Simulation summary

Calculations on SnHg₂ZnTe₄ [R3m, no. 160] with PET-MAD-S 1.6 (machine-learned potential) (remark: without LO-TO splitting) yield a highest phonon wavenumber at q = 0 (without LO–TO splitting) of 152 cm^-1.
Calculations on H₄NiO₂Br₂ [C2/m, no. 12] with HLE16 yield a magnetization M of 0.22 μB per atom.
Calculations on Ti2Nb3Co5 [P4/mmm] with r2SCAN+rVV10 yield a DOS within ~0.2 eV of E_F of 0.773 states/eV per atom.
With DFT-HSE06, we obtain for Sc₃Hf₂ZrRu₃Ir₃ [Imm2, no. 44] (-2.25% biaxial strain parallel to (010)) a computed band gap E_g of 0.00 eV.
With MACE-MPA-0 (machine-learned potential), we obtain for RbYbS2 [P63/mmc] (remark: doubtful: it relaxed to a cell whose proportions differ from the given one's by over 8%) a cell volume per atom of 29.7 Å³/atom. In experiments on RbYbS2 (R-3m), the volume is 26.11 Å³/atom (293 K, diffraction).
Calculations on K₄CdAs₂ [R3̄m, no. 166] with LAK yield an average electron effective mass of 0.26 mₑ.
Calculations on a free-standing 2D crystal of NbSe₂Cl₂ with DFT-r2SCAN yield an E_vac − E_CBM of 4.12 eV.
With MS1, we obtain for BaMoSe₃ [P6₃/mmc, no. 194] (pressure: 4 GPa) a cell volume per atom of 24.5 Å³/atom.
With DFT (LDA), we obtain for TaRuCu₄ [F4̄3m, no. 216] (remark: doubtful: it includes the strain energy of another functional's geometry) a formation energy from the elements of -0.02 eV/atom.
Calculations on Al₅CoPd₃Pt [Pmm2, no. 25] with DFT-PBEsol yield a magnetization M of 0.04 μB per atom.
Calculations on K2NiF4-type calcium orthogermanate (-0.75% biaxial strain parallel to (001)) with DFT-PBEsol yield a cell volume per atom of 11.5 Å³/atom. When unstrained Ca2GeO4 (Pnma) is measured, the volume is 14.46 Å³/atom (295 K, diffraction).
With DFT-r2SCAN, we obtain for Ta₇W [C2/m, no. 12] a DOS within ~0.2 eV of E_F of 1.079 states/eV per atom.
Calculations on Bi2GaS4I [C2/m] (on the lattice of Bi2InS4I) with DFT-PBEsol yield a harmonic mean of the directional hole effective masses of 0.816 mₑ.
With rVV10, we obtain for C₆H₁₀S₆ [C2, no. 5] (pressure: 6 GPa) a harmonic mean of the directional hole effective masses of 2.502 mₑ.
Calculations on 1T-TiTe2 [P-3m1] (-3% biaxial strain in the (11-20) plane) with mBEEF yield a DOS within ~0.2 eV of E_F of 0.414 states/eV per atom and an average band velocity magnitude at E_F of 4.419 10⁵ m/s.
With DFT-PBEsol, we obtain for Au₅NiSb [P4/mmm, no. 123] a formation energy from the elements of 0.09 eV/atom.
With DFT-HSE06, we obtain for CsCl-type IrGa (remark: doubtful: it includes the strain energy of another functional's geometry) a ΔE relative to Pnma of -159.6 meV atom⁻¹.
Calculations on Cr3FeAl4 [P4/mmm] with MACE-MPA-0 (machine-learned potential) (remark: not the ground state) yield a second-order elastic constant C44 of 107.7 GPa, a ν_H of 0.267, an isotropic aggregate V_P of 6.144 km s⁻¹, an aggregate shear-wave velocity V_S of 3.467 km s⁻¹ and an elastic-constant Debye temperature T_D of 482.2 K.
Calculations on ordered BeS₀.₅Te₀.₅ [I4̄2d, no. 122] with DFT-r2SCAN yield a bulk modulus B of 75 GPa.
Calculations on NaAc₂OsSe₆ [Fm3̄m, no. 225] with LDA (VWN) yield a DOS within ~0.2 eV of E_F of 0.948 states/eV per atom.
Calculations on Ga4Al4P5As3 [Pmm2] (at 2 GPa) with PBE0 yield an energy at which optical absorption first reaches 10 per micrometre of 3.999 eV, a reflectance R at λ = 589 nm of 24.14 %, a refractive index n (λ = 589 nm) of 2.932, an optical constant k at λ = 589 nm of 0.000, a refractive index n (λ = 193 nm) of 2.375 and an optical constant k at λ = 193 nm of 3.232.
With SCAN, we obtain for BaGe₃O₄ [P6̄2c, no. 190] (+0.8% biaxial strain parallel to (101̄0)) a computed lowest direct bandgap of 2.513 eV.
Calculations on LuSbO₄ [I4₁/amd, no. 141] with vdW-DF-C09 yield a computed band gap E_g of 2.39 eV.
Calculations on AuInS₂ [P4₂/m, no. 84] with DFT-r2SCAN yield a cell volume per atom of 29.9 Å³/atom.